First-principles data

Lu2ScAlO6 (space group I4/m) (at 4 GPa) was studied in GGA-PBEsol, where its mean atomic volume equals 10.6 Å³/atom.
Bi2SbTe3 (space group P3m1) (+2% biaxial strain in the (0001) plane) was studied in PBE+D3(BJ), where its mean atomic volume equals 33.3 Å³/atom.
In3GaN4 (space group P3m1) (+2.4% biaxial strain in the (10-10) plane) was studied in CHGNet 0.3.0 (machine-learned potential), where its mean atomic volume equals 15.3 Å³/atom.
Within GGA-PBE, W6ZnSiTe6 (space group P-6) is found to have a mean atomic volume of 24.0 Å³/atom.
Within PET-OMat-S+D3(BJ) (machine-learned potential), InGa3Te2Se2 (space group P3m1) (-4.5% biaxial strain in the (0001) plane) is found to have a mean atomic volume of 26.5 Å³/atom.
Within SevenNet-0 (machine-learned potential), Ni2MnIn (space group Fm-3m) is found to have a mean atomic volume of 13.9 Å³/atom. Experimentally, it has a volume of 13.96 Å³/atom (diffraction).
CdAl2CSi (space group P3m1) (at 3 GPa) was studied in r²SCAN, where its mean atomic volume equals 16.9 Å³/atom.
Ag2V3BiO8 (space group P2/c) was studied in PBE+U, where its mean atomic volume equals 13.1 Å³/atom.
Within MACE-MPA-0 (machine-learned potential), TaVSi2 (space group R-3m) is found to have a mean atomic volume of 15.1 Å³/atom.
Within SevenNet-0 (machine-learned potential), Ta2VW3 (space group Cmmm) is found to have a mean atomic volume of 16.4 Å³/atom.
Within GGA-PBEsol, LuCrO3 (space group Pnma) (+3% biaxial strain in the (001) plane) (remark: not the ground state) is found to have a mean atomic volume of 10.8 Å³/atom.
Within MACE-MPA-0 (machine-learned potential), Ga3N2P (space group P63mc) (at 3 GPa) is found to have a mean atomic volume of 13.9 Å³/atom.
W2SeTe3 (space group P-3m1) (P-3m1 order with 20% unlike pairs) was studied in r2SCAN+rVV10, where its mean atomic volume equals 24.3 Å³/atom.
Ba2TiSnO6 (space group P4/mmm) (-1.6% biaxial strain in the (100) plane) was studied in GGA-PBE, where its mean atomic volume equals 13.5 Å³/atom.
Within GGA-PBEsol, B2 ScCu (space group Pm-3m) is found to have a mean atomic volume of 16.6 Å³/atom. In the lab, it shows a volume of 17.26 Å³/atom (diffraction).
Fe3PtNi3 (space group R3m) (+2.4% biaxial strain in the (0001) plane) was studied in EAM (force field), where its mean atomic volume equals 12.1 Å³/atom.
Within GFN1-xTB (tight binding), Al4PAs3 (space group P-43m) is found to have a mean atomic volume of 21.5 Å³/atom.
Within GGA-PBEsol, Ta6O13 (space group C2/m) is found to have a mean atomic volume of 13.2 Å³/atom.
CsBa2AsBr2 (space group P-6m2) (-1.5% biaxial strain in the (0001) plane) was studied in GGA-PBE, where its mean atomic volume equals 41.2 Å³/atom.
Within GGA-PBE, Ca5NiAl4P5 (space group P3m1) is found to have a mean atomic volume of 22.1 Å³/atom.
Within GGA-PBE, cobalt monoboride (space group Pnma) is found to have a mean atomic volume of 7.8 Å³/atom. When it is measured, the volume is 7.86 Å³/atom (diffraction).
Within PBE+D3(BJ), Sr2OS (space group R-3m) is found to have a mean atomic volume of 21.7 Å³/atom.
Within GGA-PBEsol, potassium scandium double molybdate (space group P-3m1) (at 1.5 GPa) is found to have a mean atomic volume of 16.6 Å³/atom.
Within GGA-PBEsol, HfW2Mo3N6 (space group P-3m1) (at 6 GPa) is found to have a mean atomic volume of 10.0 Å³/atom.